| crystal | symmetry | case | functional | result | measured |
|---|---|---|---|---|---|
| CuAu-type NbIr | - | - | DFT-PBE | bulk resistivity × MFP, basal plane 5.588 10⁻¹⁶ Ω m²; ρ<sub>0λ</sub> along c 6.049 10⁻¹⁶ Ω m² | - |
| Li | Im-3m, no. 229 | (001) in-plane biaxial strain of -4.5% | DFT-r2SCAN | bulk resistivity × MFP, basal plane 9.655 10⁻¹⁶ Ω m²; ρ<sub>0λ</sub> along c 9.712 10⁻¹⁶ Ω m²; strain energy 0.625 meV/atom; average in-plane stress (σ<sub>xx</sub> + σ<sub>yy</sub>)/2 (tensile > 0) 0.095 GPa | - |
| Be | P63/mmc | - | DFT-r2SCAN | bulk resistivity × MFP, basal plane 17.38 10⁻¹⁶ Ω m²; ρ<sub>0λ</sub> along c 26.20 10⁻¹⁶ Ω m²; ν<sub>VRH</sub> 0.039; v<sub>L</sub> (polycrystal) 13.53 km/s; transverse elastic wave velocity in the polycrystal 9.375 km/s; θ<sub>D</sub> from elastic constants 1524 K | Poisson's ratio 0.08 (I-70A commercial grade), longitudinal speed of sound 12.89 km/s (polycrystal, 295 K), transverse speed of sound 8880 m/s (293 K), Debye temperature 1440 K (hcp) |
| alpha-Sc | - | at a pressure of 1.5 GPa | DFT-r2SCAN | bulk resistivity × MFP, basal plane 14.62 10⁻¹⁶ Ω m²; ρ<sub>0λ</sub> along c 5.047 10⁻¹⁶ Ω m² | - |
| AuAg2In | P3m1 | - | DFT-r2SCAN | bulk resistivity × MFP, basal plane 13.11 10⁻¹⁶ Ω m²; ρ<sub>0λ</sub> along c 12.79 10⁻¹⁶ Ω m² | - |
| Ta-W compound TaW<sub>2</sub> | I4/mmm, no. 139 | - | DFT-PBEsol | bulk resistivity × MFP, basal plane 9.191 10⁻¹⁶ Ω m²; ρ<sub>0λ</sub> along c 10.69 10⁻¹⁶ Ω m² | - |
| alpha-MoB2 | P6/mmm | - | DFT-PBEsol | bulk resistivity × MFP, basal plane 5.569 10⁻¹⁶ Ω m²; ρ<sub>0λ</sub> along c 4.490 10⁻¹⁶ Ω m² | - |
| hcp Y | P6<sub>3</sub>/mmc, no. 194 | - | AM05 | bulk resistivity × MFP, basal plane 14.64 10⁻¹⁶ Ω m²; ρ<sub>0λ</sub> along c 6.310 10⁻¹⁶ Ω m² | - |
| α-Ti | P63/mmc | - | DFT-r2SCAN | bulk resistivity × MFP, basal plane 13.08 10⁻¹⁶ Ω m²; ρ<sub>0λ</sub> along c 10.48 10⁻¹⁶ Ω m² | - |
| Mo-Cu compound MoCu | P4/mmm, no. 123 | - | DFT-PBEsol | bulk resistivity × MFP, basal plane 4.747 10⁻¹⁶ Ω m²; ρ<sub>0λ</sub> along c 11.91 10⁻¹⁶ Ω m² | - |
| hcp Ag | P63/mmc | +0.5% biaxial strain in the (0001) plane | DFT-PBEsol | bulk resistivity × MFP, basal plane 7.956 10⁻¹⁶ Ω m²; ρ<sub>0λ</sub> along c 8.697 10⁻¹⁶ Ω m²; average in-plane stress (σ<sub>xx</sub> + σ<sub>yy</sub>)/2 (tensile > 0) 0.943 GPa | - |
| Ti-Pd compound TiPd<sub>2</sub> | I4/mmm, no. 139 | - | DFT-PBEsol | bulk resistivity × MFP, basal plane 8.890 10⁻¹⁶ Ω m²; ρ<sub>0λ</sub> along c 22.52 10⁻¹⁶ Ω m² | - |